DFT results

Formula & Symmetry & System & Theory & Remark & Result & experiment \\
\hline
hcp Cd & - & under biaxial strain of +0.75% in the (101̄0) plane & DFT-PBEsol & doubtful & DOS near EF (about ±0.2 eV) 0.230 states/eV per atom; strain-induced change in total energy 0.902 meV/atom & - \\
w-BN & - & under 2.5 GPa & DFT-PBEsol & - & elastic Debye temperature θD 1913 K & BN (wurtzite, P63mc) at ambient pressure: Debye temperature = 1400 K (300 K) \\
LiScS₂ & R3̄m & uniaxially strained by +1.5% along [11̄00] & DFT-PBE & - & calculated bandgap energy 1.43 eV & - \\
LiGa & Fd3̄m & -3% (001) biaxial strain, out-of-plane dimension fixed & DFT-PBEsol & doubtful & electron-phonon resistivity at 300 K 35.6 μΩ cm & - \\
rock-salt CsF & Fm-3m & at 2 GPa & DFT-PBE & - & bulk modulus B 31 GPa & CsF (NaCl structure, Fm-3m) at ambient pressure: bulk modulus = 23.89 GPa (298 K, from single-crystal elastic constants) \\
ZnTe & F-43m & - & PET-OMat-S (machine-learned potential) & - & energy difference ΔE with respect to the wurtzite phase -1.69 meV/atom & - \\
antifluorite K₂Te & - & - & DFT-PBE & - & atomic volume 46.5 Å3/atom & volume = 45.15 Å³/atom (diffraction) \\
LuS & Fm-3m & on the lattice of LaS & DFT-PBEsol & - & orientationally averaged ρλ figure of merit 10.82 10⁻¹⁶ Ω m² & - \\
LuC₂ & I4/mmm & in the unit cell of YC₂ & DFT-PBE & - & DOS near EF (about ±0.2 eV) 0.248 states/eV per atom; mean Fermi speed 9.633 10⁵ m/s & - \\
wurtzite BeS & P63mc & - & DFT-HSE06 & - & calculated Eg^dir 6.268 eV & - \\
TiMo₃ & P2/m & - & DFT-r2SCAN & - & DOS near EF (about ±0.2 eV) 0.776 states/eV per atom; mean Fermi speed 4.735 10⁵ m/s; Voigt–Reuss–Hill shear modulus 87.14 GPa; Hill-averaged Young's modulus 231.8 GPa; free-carrier plasma energy averaged over all directions 6.522 eV; orientationally averaged ρλ figure of merit 7.357 10⁻¹⁶ Ω m² & - \\
LiGaO₂ & I4₁/amd & - & DFT-PBEsol & - & bulk modulus B 137 GPa & - \\
ZnSe & - & under biaxial strain of +2% in the (001) plane & LDA (VWN) & - & calculated Eg^dir 0.948 eV & unstrained ZnSe (F-43m): band gap = 2.6 eV (300 K) \\
AlZrCSi & P4/mmm & - & DFT-r2SCAN & - & calculated bandgap energy 0.00 eV & - \\
NiCu₃ & Pm3̄m & - & DFT-PBE & doubtful & mean Fermi speed 4.148 10⁵ m/s & - \\
rock-salt SrTe & Fm-3m & +3.6% biaxial strain in the (111) plane & PET-OMat-S (machine-learned potential) & - & strain-induced change in total energy 15.94 meV/atom; mean in-plane normal stress in the tension-positive convention 1.801 GPa & - \\